Computed values

octalithium stannate (Li8SnO6) (No. 148) ((10-10) biaxial strain, ε = +2%) was studied in GGA-PBEsol, where its cell parameter along the c axis equals 15.58 angstrom, its ρ equals 3.325 g/cc, its nearest-neighbor distance averaged over all atoms equals 1.938 angstrom, its distance from oxygen to the closest atom in its first coordination shell equals 1.881 angstrom, its maximum distance from O to its first-shell neighbors equals 2.148 angstrom and its out-of-plane strain normal to (10-10) equals -1.188 %. Measurements on unstrained Li8SnO6 (R-3) find a = 5.461, c = 15.278 Å (neutron diffraction).

ordered Ge0.5Si0.5O2 (No. 109) was studied in rigid-ion Morse (force field), where its V/N equals 8.9 Å^3/atom.

Within GGA-PBE, AgAuHgSiSe4 (No. 82) (remark: doubtful: it includes the strain energy of another functional's geometry) is found to have a ΔHf of -0.17 eV atom⁻¹.

Within GGA-PBE, ordered Cd0.5Zn0.5Te (No. 156) is found to have a lowest q = 0 optical phonon frequency ν_opt (minus sign if imaginary) of 33.78 cm^-1.

TiWRu2 (P4/mmm) was studied in GGA-PBEsol, where its V/N equals 14.3 Å^3/atom.

Within r²SCAN, an isolated sheet of ZrSn3S8 (+1.2% in-plane biaxial strain) is found to have a me* of 0.39 mₑ.

MnCuTe2 (No. 164) was studied in GGA-PBE, where its V/N equals 22.1 Å^3/atom.

Within WC, Na2Zn (No. 140) is found to have a DOS within ~0.2 eV of EF of 0.420 states/eV per atom.

La2PbSnS6 (No. 14) was studied in GGA-PBEsol, where its ΔHf equals -1.24 eV atom⁻¹.

Within GGA-PBEsol, TaNb2C3 (No. 164) is found to have a ρ of 10.14 g/cc, a nearest-neighbor distance averaged over all atoms of 2.217 angstrom, a unit-cell parameter a of 3.144 angstrom, a cell parameter along the c axis of 7.705 angstrom and a mean distance between the carbon site and the 6 closest atoms of 2.223 angstrom.

ordered Ca0.5Sr0.5TiO3 (No. 25) (+2.25% [100] uniaxial strain, lateral dimensions fixed) was studied in PBE+U, where its calculated bandgap equals 2.49 eV.

Within GGA-PBEsol, PbHg2ZnTe4 (No. 39) (remark: doubtful) is found to have a me* of 0.22 mₑ.